Calculated properties

compound	symmetry	case	theory	remark	result	expt.
ordered Mg0.5Hg0.5GeP2	I-4	uniaxial strain ε = +2.4% along [001]	r²SCAN	-	electron effective mass 0.12 m0	-
Cu3Ir4	I4/mmm	-	MACE-MPA-0 (machine-learned potential)	-	K0 230 GPa	-
CoNi3Ge2Si2	Pm	-	r²SCAN	-	avg. NN distance at the Co site (10 neighbors) 2.488 Å	-
ordered TaVSi2As1.5P0.5	I4mm	-	PET-OMat-S (machine-learned potential)	-	stiffness matrix element C44 102.9 GPa; Hill-averaged Poisson ratio 0.219; longitudinal acoustic velocity (polycrystalline average) 6.334 km s⁻¹; speed of sound (shear waves, polycrystal) 3.798 km s⁻¹; Debye temperature from elastic wave velocities 505.8 K	-
Cu4Al3	Immm	-	HSE	doubtful: it relaxed to a cell whose proportions differ from the given one's by over 8%	calculated VBM–CBM gap 0.00 eV	Cu4Al3 (monoclinic): band gap 0 eV (metallic, no gap)
ordered Sr0.5Ca0.5Ti2O5	P1	(100) in-plane biaxial strain of -2%	GGA-PBEsol	-	E(ε) − E(0) 6.536 meV per atom; mean in-plane stress σ∥ (positive = tensile) -3.856 GPa	-
Mg3MnO4	Pmmm	-	WC	-	net spin moment 0.00 μB/atom	-
Sc3AsS3	P21/m	-	PET-MAD-S 1.6 (machine-learned potential)	-	lowest zone-center optical phonon frequency (negative if imaginary) 65.52 cm-1	-
CuGa2PSe2	I-4m2	-	PET-MAD-S 1.6 (machine-learned potential)	-	K0 68 GPa	-
ordered Hf0.5Zr0.5Fe2	F-43m	in the HfFe4Pd lattice	optB88-vdW	-	net spin moment 0.98 μB/atom	-
MgVO3	Cmcm	-	CAM-B3LYP	-	net spin moment 0.20 μB/atom	-
CrRhAs	P-62m	spins parallel	WC	-	net spin moment 1.14 μB/atom	-
CrPt3	P63/mmc	↑↑ spin arrangement	GGA-PBEsol	-	volume 14.4 Å3/atom	CrPt3 (Pm-3m): volume 14.52 Å³/atom (diffraction)
Re3Fe2Co3	Pm	-	HISS	-	density of electronic states g(E) within roughly 0.4 eV on either side of the Fermi level 0.411 states/eV per atom; spin polarization near the Fermi level -7.27 %; maximum local spin moment 3.378 μ_B	-
Ba3SnO5	P-43m	in the Ba3GeO5 lattice	HSE	-	⟨dNN⟩ 2.248 Å; avg. NN distance at the Sn site (4 neighbors) 1.926 Å	-
TaMo2Te6	P-6m2	-	HSE	doubtful: it includes the strain energy of another functional's geometry	ΔEf -0.36 eV/atom	-